First-principles data

PBEsol predicts that a neutral phosphorus-on-gallium antisite (P_Ga) (site 1 of 2) in GaBP₂ in P3m1 (32-atom cell, from the pure elements) has a formation energy of 1.79 eV.

MACE-MPA-0 (machine-learned potential) predicts that Ca₂Ni in Pnma has a shear modulus (Hill average) of 14.93 GPa, a Young's modulus (Hill average) of 37.83 GPa, a Poisson's ratio (Hill average) of 0.267, a longitudinal speed of sound in a polycrystal of 4.223 km/s, a transverse speed of sound in a polycrystal of 2.381 km/s and an elastic Debye temperature of 256.1 K.

r²SCAN gives NaLiMnBr₄ in I4̄ (remark: doubtful: two programs disagree under PBEsol) an electron effective mass of 4.10 m_e.

HSE06 predicts that YZrZn₂(110) surface in P4/mmm (9.6 Å film) has a theoretical band gap of 0.00 eV.

r²SCAN gives I substituting for Se (site 3 of 4) in MgZn2SSe2 in Cm (1 in 8) a lattice constant a of 21.07 Å, a lattice constant b of 4.069 Å, a lattice constant c of 7.037 Å, a mean distance from the doped site to its 4 nearest neighbours of 2.852 Å and a change in volume per atom of 4.259 %.

HSE06 predicts that Hf substituting for Mo in MoP in P3m1 (1 in 18) has a density of states within about 0.4 eV of the Fermi level of 0.346 states/eV per atom.

r²SCAN gives Cd substituting for Zn in ZnSb2 in P43212 (1 in 8) a substitution energy of 0.12 eV.

r²SCAN predicts that a neutral sulfur vacancy defect (Vac_S) (site 6 of 7) in ordered NbSnS₃.₅Se₀.₅ in P3m1 (36-atom cell, from the pure elements) (remark: doubtful: it includes the strain energy of another functional's geometry) has a formation energy of 2.20 eV.

HSE06 gives ordered Ga₀.₅Al₀.₅Bi(112̄0) surface in R3m (6.7 Å film) (remark: doubtful) a theoretical smallest direct gap of 0.639 eV.

HSEsol predicts that TaNiSi(101̄1) surface in R3̄m (13.2 Å film) (remark: doubtful: it includes the strain energy of another functional's geometry) has a surface energy of 2.63 J/m2.

SOGGA11 predicts that S substituting for Cl (site 3 of 3) in ReCl3 in R-3m (1 in 18) has a net spin moment of the cell of 1 μB and a largest spin moment on one atom of 0.274 μB.

LDA gives a selenium substitutional on silicon (Se_Si) in tetragonal SiS₂ (1 in 8) a substitution energy of 3.79 eV.

HSEsol predicts that Hg₂ZnS₃(010) surface in Cmc2₁ (10.5 Å film) has a theoretical band gap of 1.71 eV.

PBEsol predicts that Nd₂Ni₂Al(100) surface in Immm (4.1 Å film) has a theoretical band gap of 0.00 eV.

r²SCAN gives the neutral hydrogen interstitial (Hᵢ) in Rh₂Cu₅ in P1̄ (28-atom cell, Cu-rich) a formation energy of 0.01 eV.

HSE06 predicts that a neutral platinum-on-silicon antisite (Pt_Si) in PtGaSi in P4/nmm (24-atom cell, from the pure elements) (remark: doubtful: it includes the strain energy of another functional's geometry) has a formation energy of 0.84 eV.

BEEF-vdW gives W₂RuPt(100) surface in I4/mmm (3.9 Å film) a density of states within about 0.2 eV of the Fermi level of 0.847 states/eV per atom.

PET-OMat-S+D3(BJ) (machine-learned potential) predicts that a neutral sulfur-on-germanium antisite (S_Ge) in Sn₂GeS₃Se₃ in P3m1 (36-atom cell, from the pure elements) has a formation energy of 1.50 eV.

optB86b-vdW predicts that WPt₃(100) surface in Pmmn (9.1 Å film) has a work function of 5.54 eV.

r²SCAN gives a neutral zirconium-on-tin antisite (Zr_Sn) in ordered Hf₀.₅Zr₀.₅SnS₄ in C2/m (24-atom cell, from the pure elements) a formation energy of -4.08 eV.

LDA gives VWTaC₃ in P3m1 a density of states within about 0.4 eV of the Fermi level of 0.496 states/eV per atom.

r2SCAN+SOC predicts that a neutral iridium vacancy defect (Vac_Ir) in La₂Ir₂Ni in C2/m (30-atom cell) has a density of states within about 0.4 eV of the Fermi level of 0.656 states/eV per atom.

PBEsol predicts that a manganese substitutional on molybdenum (Mn_Mo) in MoFe₄Pt in F4̄3m (1 in 4) (remark: doubtful) has a density of states within about 0.4 eV of the Fermi level of 0.957 states/eV per atom, a spin polarisation near the Fermi level of 5.00 %, a net spin moment of the cell of 28.91 μB and a largest spin moment on one atom of 3.138 μB.

TASK predicts that Ti₂Cu₃Al(010) surface in Cmmm (12.7 Å film) has a density of states within about 0.2 eV of the Fermi level of 0.624 states/eV per atom, a spin polarisation near the Fermi level of 8.36 % and a largest spin moment on one atom of 0.836 μB.

PBEsol predicts that an oxygen substitutional on nitrogen (O_N) in Hf₄TiCN₄ in I4/m (1 in 16) has a density of states within about 0.4 eV of the Fermi level of 0.315 states/eV per atom.

r²SCAN predicts that a zinc substitutional on palladium (Zn_Pd) (14-fold site) in Pd₅AuIn₃ in P6₃/mcm (1 in 20) has a substitution energy of 0.20 eV.

PBEsol predicts that Pt₃Ag in P6̄m2 has a density of states within about 0.4 eV of the Fermi level of 1.131 states/eV per atom.

vdW-DF-cx gives the (101) surface of La2SbO2 in I4/mmm (7.7 Å film) a theoretical band gap of 0.00 eV. In experiments on La2SbO2 (anti-ThCr2Si2 type tetragonal, I4/mmm), the band gap is 0.17 eV (film, optical absorption).

HSE06 gives RuPtNi₂Al₄(110) surface in P4mm (4.2 Å film) a theoretical band gap of 0.00 eV.

HSE06 gives Ir₄P₅N₃ in P1 a formation energy of -0.33 eV/atom.

r2SCAN+D3(BJ) predicts that a vanadium substitutional on zinc in ZnMoO₄ in P2/c (1 in 4) has a net spin moment of the cell of 3 μB and a largest spin moment on one atom of 1.843 μB.

r²SCAN gives a zirconium substitutional on indium (Zr_In) (site 2 of 2) in Gd₃InO₆ in R3̄ (1 in 4) a theoretical widest gap near the Fermi level of 3.098 eV and a theoretical gap between filled and empty levels of 0.140 eV.